L12 TaIr3 by r2SCAN => electronic density of states near the Fermi level (within about 0.2 eV) 0.312 states/eV per atom, ⟨v_F⟩ 6.629 10⁵ m/s
InSbTe3, 2D slab by MS2 (remark: doubtful) => conduction band minimum below the vacuum level 5.0 eV
SnZnSe2 (space group P-6m2) by LDA => V/N 29 Å^3/atom
NiCu (space group Pmmn), +1.5% biaxial strain in the (001) plane by MEAM (force field) => elastic strain energy 4.497 meV per atom, average in-plane stress (tensile positive) 4.099 GPa
zinc telluride (ZnTe) (space group P6422), +2.25% biaxial strain in the (0001) plane by PBEsol => V/N 26 Å^3/atom; vs measured: unstrained ZnTe (F-43m): volume = 28.22 Å³/atom (diffraction)
cesium peroxide (CsO) (space group Immm), +2% biaxial strain in the (100) plane, other dimensions held by PBEsol => mean nearest-neighbour distance 2.211 Å, shortest Cs–X distance (X in the first shell) 2.927 Å, maximum distance from Cs to its first-shell neighbors 3.167 Å
PdSeS (space group P21/c) by optB86b-vdW (remark: doubtful: it includes the strain energy of another functional's geometry) => formation energy per atom -0.3 eV/atom
MgCdPb2O4 (space group P4mm) by r2SCAN => V/N 17 Å^3/atom
Ba2SrZr3O9 (space group P4/mmm) by rigid-ion Morse (force field) => V/N 15 Å^3/atom
NbRu11 (space group R32) by GFN1-xTB (tight binding) => bulk modulus B_0 210 GPa
MgZnO2 (space group P3m1), -1.5% biaxial strain in the (0001) plane by PBE => V/N 12 Å^3/atom
Fe3TeO6 (space group R-3), on the lattice of Mn3TeO6 by PBEsol (remark: doubtful: the cells may be in different spin or electronic states, so their differences needn't come from the stated change) => electronic density of states near the Fermi level (within about 0.4 eV) 0.743 states/eV per atom, spin polarization near E_F -91.55 %, highest spin magnetic moment among all atomic sites 3.732 μ_B
Pb3ZrTi2O9 (space group Pm), -1.5% uniaxial strain along [010] by PBEsol => maximum distance from Zr to its first-shell neighbors 2.107 Å, strain averaged over the two transverse directions 0.888 %
W3MoSe6Te2 (space group P3m1), +1.5% biaxial strain in the (0001) plane by HSE06@PBE => computed VBM–CBM gap 1.0 eV
InB5P6 (space group P-62m) by GFN1-xTB (tight binding) => V/N 17 Å^3/atom
B4 magnesium sulfide by PBE => low-frequency dielectric constant 7; vs measured: MgS (rock salt, Fm-3m): static permittivity = 11
calcite-type scandium borate by PBEsol+U => electron effective mass m* 1.48 m_e
vacancy-ordered double perovskite cesium hexachloroplatinate by PBE0 => computed VBM–CBM gap 4.2 eV; vs measured: optical gap = 2.16 eV (powder)
Ba2SrSn3O9 (space group P4/mmm) by PBEsol (remark: doubtful) => m_h* (harmonic average over directions) 1.138 m_e
Dy2Co5Al12 (space group R-3m) by PBE => length of lattice vector a 8.838 Å, c-axis lattice parameter 12.95 Å
Cd3Se2Te (space group Cmc21), -2% biaxial strain in the (010) plane by SevenNet-l3i5+D3(BJ) (machine-learned potential) => V/N 30 Å^3/atom
Ge2SeTe (space group R-3m) by LDA (remark: doubtful: the gap is so narrow that the bands may be crossed or inverted) => computed direct band gap 0.133 eV
MoFeB8 (space group C2/m), -1.5% uniaxial strain along [010] by PBE => length of lattice vector a 7.380 Å, cell parameter along the b axis 2.961 Å, c-axis lattice parameter 7.292 Å, ρ_calc 5.018 g/cm^3, mean nearest-neighbour distance 1.809 Å, shortest B–X distance (X in the first shell) 1.719 Å
FePtNi3 (space group I4mm), -1% biaxial strain in the (001) plane by PBE => magnetization M 1.0 Bohr magnetons per atom
InCu3O2 (space group P2), +3.6% biaxial strain in the (001) plane by PBE => elastic strain energy 3.123 meV per atom, average in-plane stress (tensile positive) 0.997 GPa
Fe3Co2Ni (space group P4/mmm) by r2SCAN => electronic density of states near the Fermi level (within about 0.2 eV) 0.796 states/eV per atom, spin polarization near E_F -65.85 %, highest spin magnetic moment among all atomic sites 3.028 μ_B
defect chalcopyrite CdAl2Te4 by PBE+D3 => computed direct band gap 1.841 eV
hexagonal yttrium oxide (space group P-3m1) by PBE => length of lattice vector a 3.670 Å, c-axis lattice parameter 5.898 Å, ρ_calc 5.451 g/cm^3, mean nearest-neighbour distance 2.280 Å; vs measured: Y2O3 (Ia-3): density = 5.01 g/cm³ (298 K)
Pt2Ni2SiGe3 (space group Pm), +1.12% shear strain between [001] and [010] by PBEsol => mean nearest-neighbour distance 2.376 Å, shortest Ni–X distance (X in the first shell) 2.336 Å, maximum distance from Ni to its first-shell neighbors 3.029 Å
NaI (space group Fm-3m), -4.5% uniaxial strain along [111], other dimensions held by PBEsol => m_h* (harmonic average over directions) 0.687 m_e, elastic strain energy 6.202 meV per atom, σ_uniaxial (tensile > 0) -1.289 GPa
rock-salt lanthanum arsenide, -3.6% biaxial strain in the (001) plane by CHGNet 0.3.0 (machine-learned potential) => min. optical phonon freq. at Γ (imag. as negative) 61.17 1/cm
MgCdZn2S4 (space group P3m1), -0.75% biaxial strain in the (0001) plane by PBEsol => electron effective mass m* 0.18 m_e